Li2TaSbO6 (R-3), (11-20) surface, 10.4 Å film by PW91 => theoretical bandgap 2.13 eV
3R-molybdenum disulfide, sheet, layer count 3 by PBE+D3(BJ) => theoretical bandgap 0.97 eV
ordered In0.5Al0.5N (Pna21) by HSE06@PBE => theoretical bandgap 2.59 eV; vs measured: In0.5Al0.5N (alloy, wurtzite, P63mc): optical gap = 2.56 eV (film, sputtered on sapphire, degenerate n-type 10^20-10^21 cm-3, Burstein-Moss shifted)
Al3Se2S, sheet by PBE0@PBE => theoretical bandgap 3.43 eV
cadmium stannate, (010) film, ~10 Å thick, outermost Cd replaced by Ge by PBEsol => theoretical bandgap 1.45 eV
Ga2BAs3 (P3m1), (11-20) surface, 7.7 Å film by r2SCAN => theoretical bandgap 1.01 eV
Ge3C(11-20) (P3m1), 5.4 Å thin film by revPBE+D3(BJ) => theoretical bandgap 0.00 eV
MnFeGaBi (Pmn21), (100) surface, 4.1 Å film by PBE => theoretical bandgap 0.00 eV
monoclinic KH2N (P21/m) by GW (G0W0 from PBE) => theoretical bandgap 4.37 eV
Cd2Mg2SSeTe2 (Pmm2) by PBEsol => theoretical bandgap 1.11 eV
NbSeSBr2 (C2/m), sheet, 1-layer-thick film by HSE06@PBE => theoretical bandgap 2.03 eV
AlGa2AsSb2(010) (Imm2), 8.6 Å thin film by r2SCAN => theoretical bandgap 0.94 eV
ordered Hf0.5Zr0.5S2 (Pc) by HSE03 => theoretical bandgap 1.58 eV
wurtzite zinc oxide(10-10), 5.6 Å thin film by HSE06@PBE => theoretical bandgap 3.00 eV; vs measured: bulk ZnO (wurtzite, P63mc): band gap = 3.2 eV
In2S3 (R-3c), (0001) surface, 5.8 Å film by HSE06@PBE => theoretical bandgap 2.36 eV; vs measured: bulk In2S3 (beta, tetragonal, I41/amd): band gap = 2.0 eV (single crystal, optical absorption)
Bi2Te3 (R-3m), sheet, 2 layers by r²SCAN+D3(BJ) => theoretical bandgap 0.78 eV; vs measured: Bi2Te3 (rhombohedral tetradymite, R-3m): band gap = 0.14 eV (film, 10 layers, 300 K, ARPES)
CrTi3N4 (P4/mmm) by r2SCAN => theoretical bandgap 0.00 eV
orthorhombic GeS (Pnma), sheet, 2 layers by HSE06@PBE => theoretical bandgap 1.95 eV; vs measured: GeS (Pnma): band gap = 1.6 eV (nanostructure, 60 layers, absorption edge)
zirconium germanate(001) (I41/a), 10.5 Å thin film by PBE+rVV10L => theoretical bandgap 3.85 eV
Mo3Nb2, (100) film, approximately 13 Å thick, {211} in cubic notation by r2SCAN => theoretical bandgap 0.00 eV
rubidium hexafluoroantimonate(11-20) (R-3), 15.5 Å thin film by LDA => theoretical bandgap 4.94 eV
Ga4AlP5 (Imm2) by PBE+D3 => theoretical bandgap 1.65 eV
ordered Ge0.5Si2.5N4 (Pm) by WC => theoretical bandgap 3.95 eV
Cu5Ni(100) (C2/m), 6.1 Å thin film by LDA => theoretical bandgap 0.00 eV